At the GLLB-SC level, Ba2CaS3 (barium calcium sulfide) (Immm, no. 71) (on the lattice of Ba2SrS3) shows a computed VBM–CBM gap of 4.6 eV.

As measured, As (R-3m) has a volume of 21.52 Å³/atom (299 K, diffraction). At the HSE06+D3(BJ) level, As (C2/m, no. 12) shows a V/N of 20 Å3/atom.

According to HSE06 hybrid DFT, HfTiMnRh intermetallic (P4mm, no. 99) has a wavenumber of the lowest-lying optical phonon at the Brillouin zone centre (negative if imaginary) of 121.3 cm^-1.

At the N12 level, Al4AsSbBi2 (P2/m, no. 10) (at 1 GPa) shows a DOS within ~0.2 eV of EF of 0.402 states/eV per atom.

According to DFT-LDA, C54 RuAl2 (-0.75% uniaxial strain along [010]) has an energy difference ΔE with respect to the unstrained lattice of 0.768 meV/atom and a σ_uniaxial (tensile > 0) of -2.470 GPa.

At the r2SCAN meta-GGA level, SrCuGe (strontium copper germanide) (P6_3/mmc, no. 194) (+0.8% biaxial strain in the (11-20) plane) shows a V/N of 24 Å3/atom.

At the r2SCAN+D3(BJ) level, CdHg3O4 (cadmium mercury oxide) (Pm, no. 6) (+2% biaxial strain in the (010) plane) (remark: doubtful) shows a wavenumber of the lowest-lying optical phonon at the Brillouin zone centre (negative if imaginary) of 43.84 cm^-1.

At the HSE06+D3(BJ) level, Hf2SnS4TeSe (Cm, no. 8) shows a computed VBM–CBM gap of 0.0 eV.

According to DFT-LDA, Al8P7As (R3m) has a direction-averaged hole mass mh (harmonic mean) of 0.406 m₀.

At the DFT (PBEsol) level, TiAgCu4 intermetallic (F-43m, no. 216) (remark: without LO-TO splitting) shows an ω_max(Γ) of 367 cm^-1.

According to WC, AgNaSn2I6 (silver sodium tin iodide) (R3, no. 146) (remark: without LO-TO splitting) has an ω_max(Γ) of 155 cm^-1.

At the PBEsol+D3(BJ) level, MgGa2Se3Te (P1, no. 1) (remark: doubtful: it includes the strain energy of another functional's geometry) shows an enthalpy of formation of -0.6 eV atom⁻¹.

According to BLYP, TaRuSi (tantalum ruthenium silicide) (Cmcm, no. 63) (on the lattice of TaCoSi) has a DOS within ~0.2 eV of EF of 0.753 states/eV per atom.

According to r2SCAN meta-GGA, Sc2Zr2Ag intermetallic (I4/mmm, no. 139) has a basal-plane ρe-ph at 300 K of 72.45 μΩ-cm, a phonon-limited resistivity along the c axis at 300 K of 117.1 μΩ-cm, an electron-phonon coupling constant λ of 1.162 and a mean free path le of conduction electrons at 300 K of 2.090 nm.

At the GAM level, NaIrSe2 (sodium iridium selenide) (R-3m, no. 166) (remark: without LO-TO splitting) shows an ω_max(Γ) of 184 cm^-1.

When MgZn2O3 (alloy, P63mc) is measured, the band gap is 3.99 eV (film, optical transmission). According to PBE0, MgZn2O3 (magnesium zinc oxide) (P3m1, no. 156) has a computed VBM–CBM gap of 3.7 eV.

According to DFT (PBEsol), Nb3IrRu2 intermetallic (P4/mmm, no. 123) has a V/N of 16 Å3/atom.

At the r2SCAN meta-GGA level, antiperovskite La3AlC shows a V/N of 28 Å3/atom.

At the r2SCAN+D3(BJ) level, Ca4H6BrCl (C2/m, no. 12) (-0.75% biaxial strain in the (010) plane) shows a V/N of 14 Å3/atom.

According to PET-OMAD-S+D3(BJ) (machine-learned potential), Cu2GaAlTe4 (copper gallium aluminum telluride) (I-4, no. 82) (remark: without LO-TO splitting) has an ω_max(Γ) of 315 cm^-1.

According to HSE12s, AuNiO2 (gold nickel oxide) (P6_3/mmc, no. 194) has a DOS within ~0.2 eV of EF of 0.325 states/eV per atom, a spin polarization near the Fermi level of 63.93 % and a largest atomic spin magnetic moment of 1.655 μB.

According to rSCAN, La2RhPd intermetallic (P4/mmm, no. 123) (remark: doubtful) has a Fermi velocity averaged over the Fermi surface of 5.184 10⁵ m/s.

At the GLLB-SC level, In2TeS4 (C2/m, no. 12) (-2.25% biaxial strain in the (001) plane, other dimensions held) shows a computed VBM–CBM gap of 1.9 eV.

According to r2SCAN meta-GGA, Ti2AlC (titanium aluminum carbide) (R-3m, no. 166) has an enthalpy of formation of -0.8 eV atom⁻¹.

According to DFT (PBEsol), Sc2InAlN4 (scandium indium aluminum nitride) (C2/m, no. 12) has a bulk modulus K of 209 GPa.

At the TASK level, MnVF6 (manganese vanadium fluoride) (R-3, no. 148) shows a net magnetization of 0.8 μB/atom.

According to DFT (PBEsol), BaGeN2 (P4/nmm, no. 129) has a computed VBM–CBM gap of 0.0 eV.

Measurements on InS (Pnnm) find a volume of 23.29 Å³/atom (diffraction). At the DFT-LDA level, InS (indium sulfide) (P6_3/mmc, no. 194) shows a V/N of 25 Å3/atom.

At the DFT (PBEsol) level, YGaO2Se (P4mm, no. 99) (remark: doubtful) shows a static relative permittivity of 13.

According to MS2, Ti2Rh2AsP (P-4m2) has a computed minimum direct band gap of 1.082 eV.

At the PET-OMAD-S (machine-learned potential) level, W2VSi6 (tungsten vanadium silicide) (Fmmm, no. 69) (remark: without LO-TO splitting) shows an ω_max(Γ) of 433 cm^-1.

At the HSE06 hybrid DFT level, Pb2Nb2O7 (Cmc21) shows a computed VBM–CBM gap of 3.8 eV.